According to PET-OMAD-S (machine-learned potential), Y2PtAu (#225) has a shear modulus (Hill average) of 37.72 GPa, a Young's modulus (Hill average) of 101.0 GPa, an elastic constant C11 of 149.1 GPa, an elastic constant C12 of 82.52 GPa, an elastic constant C44 of 40.99 GPa and a Poisson's ratio (Hill average) of 0.339.

According to AM05, La6IrO12 (#148) ([0001] axis strained uniaxially by +1.6%) has a net moment of 0.16 μB/atom.

At the DFT-PBEsol level, K2NbF4 (#139) shows a density of states within about 0.2 eV of the Fermi level of 0.741 states/eV per atom.

According to DFT-r2SCAN, TiRh3 (#221) ([001] axis strained uniaxially by +3%) has a density of states within about 0.2 eV of the Fermi level of 0.888 states/eV per atom, a mean Fermi velocity of 4.183 10⁵ m/s, an energy relative to the unstrained cell of 9.808 meV/atom and a uniaxial stress, positive in tension of 7.501 GPa.

According to PET-OMat-S+D3(BJ) (machine-learned potential), NaInI4 (#82) has a volume of 44.3 Å³/atom. In the lab, NaInI4 (P21/c) shows a volume of 42.34 Å³/atom (diffraction).

At the r2SCAN+SOC level, HfTaSi2C4 (#156) shows a density of states within about 0.2 eV of the Fermi level of 0.348 states/eV per atom.

At the DFT-PBEsol level, Y2VSbO8 (#119) shows a static permittivity of 12.8.

According to DFT-HSE06, NbAuLi (Cmme) has a volume of 16.9 Å³/atom.

At the OFR2 level, BaSr3Pt2I2 (#6) (remark: doubtful: it includes the strain energy of another functional's geometry) shows an energy of mixing from Sr2PtI and Ba2PtI in the P21/m structure of 15.96 meV/atom.

At the DFT-r2SCAN level, CaPt2GaGe (I4mm) shows a density of 10.21 g/cm³, a mean distance to the nearest neighbour of 2.651 Å, a lattice constant a of 4.233 Å, a lattice constant c of 10.40 Å and a mean distance from the Pt site to its 4 nearest neighbours of 2.505 Å.

According to HISS, Ca2Al2Se5 (P-3m1) has a calculated band gap of 2.18 eV.

According to DSH, Rb2PbSe2O8 (#166) has a calculated smallest direct gap of 7.471 eV.

At the DFT-PBEsol level, Ti4Cd (Fmmm) (remark: doubtful: it relaxed to a cell whose proportions differ from the given one's by over 8%) shows a density of states within about 0.4 eV of the Fermi level of 1.131 states/eV per atom and a highest zone-centre vibration of the computed cell of 275.1 cm⁻¹.

At the rev-vdW-DF2 level, PtAuCuZn (#47) shows a density of states within about 0.2 eV of the Fermi level of 0.197 states/eV per atom and a mean Fermi velocity of 7.489 10⁵ m/s.

At the r2SCAN+D3(BJ) level, rhombohedral InSe (+2.4% biaxial strain parallel to (0001), zero out-of-plane strain) shows an energy relative to the unstrained cell of 9.291 meV/atom and a mean in-plane stress, positive in tension of 2.037 GPa.

According to PBEsol+DMFT, Hf3TiSe5Te3 (P3m1) (at 8 GPa) has a largest lasting moment of a d shell in the paramagnet of 0.073 μB, a largest instantaneous moment of a d shell of 1.525 μB and a mass enhancement of the quasiparticles of 1.053.

According to DFT-r2SCAN, zinc-blende ZnS (remark: doubtful) has a mean lattice thermal conductivity at 300 K of 35.67 W/(m K). Experimentally, ZnS (F-43m) has a thermal conductivity of 27 W/(m K) (cubic, single crystal, undoped).

According to PBEsol+SOC, GdInAl3 (#107) (remark: not the ground state) has a net moment of 1.38 μB/atom.

According to MACE-MPA-0 (machine-learned potential), AgInRuH6 (#149) has a lowest optical phonon at the zone centre (negative if imaginary) of 34.38 cm⁻¹.

At the optB88-vdW level, Li2TlSbBr6 (R-3) shows a lowest optical phonon at the zone centre (negative if imaginary) of 31.03 cm⁻¹.

At the DFT-r2SCAN level, Al4P3Sb (#121) shows a density of 2.978 g/cm³, a mean distance to the nearest neighbour of 2.411 Å, a lattice constant a of 5.652 Å, a lattice constant c of 11.27 Å and a mean distance from the Al site to its 4 nearest neighbours of 2.448 Å.

According to DFT-HSE06, Cd4O3S (#121) (under 12 GPa pressure) has a calculated smallest direct gap of 1.471 eV.

At the DFT-r2SCAN level, In2Al3N5 (#166) (under 7.5 GPa pressure) shows a change in volume of -2.960 %.

According to r2SCAN+SOC, CaSn4Se3S2 (#8) (remark: doubtful: it includes the strain energy of another functional's geometry) has an energy of formation of -0.78 eV/atom.

According to DFT-HSE06, Zn2Hf2SO5 (#1) has a hole mass (harmonic mean over directions) of 1.335 m_e, a shear modulus (Hill average) of 68.49 GPa, a Young's modulus (Hill average) of 181.2 GPa, a highest zone-centre vibration of the computed cell of 728.2 cm⁻¹, an energy of mixing from ZnHfO3 and ZnHfS3 in the R3c structure of 37.86 meV/atom and a Poisson's ratio (Hill average) of 0.323.

According to DFT-r2SCAN, Ti4IrZn3 (#123) has a density of states within about 0.2 eV of the Fermi level of 0.738 states/eV per atom.

At the PBEsol+DMFT level, MnCo (Pm-3m) (+3.6% biaxial strain in the (110) plane, other dimensions held) shows a largest lasting moment of a d shell in the paramagnet of 3.419 μB and a largest instantaneous moment of a d shell of 3.607 μB.

According to HSE12s, TaHfV2N4 (#25) has a density of states within about 0.2 eV of the Fermi level of 0.380 states/eV per atom.

At the WC level, LiNi2IO6 (#146) shows a net moment of 0.00 μB/atom.

At the PET-OMat-S (machine-learned potential) level, MoNi (#123) shows a shear modulus (Hill average) of 89.38 GPa, a Young's modulus (Hill average) of 237.3 GPa, an elastic constant C11 of 403.1 GPa, an elastic constant C12 of 102.2 GPa, an elastic constant C13 of 194.8 GPa and an elastic constant C33 of 275.1 GPa.

According to r2SCAN+D3(BJ)-ATM, spinel MgV2O4 (Fd-3m) (+2% biaxial strain in the (001) plane) (remark: not the ground state) has a net moment of 0.57 μB/atom.

At the DFT-HSE06 level, Ti6GaO (R-3) shows a calculated band gap of 0.00 eV.